First-principles data

[DFT (r2SCAN)] orthorhombic Pt3Ta [Pmmn]: V/N = 15.6 Å³ per atom; vs expt.: volume 15.39 Å³/atom (diffraction)
[DFT (r2SCAN)] tetragonal SiTe2 (100) surface [I-42d]: surface formation energy = 0.43 J m⁻²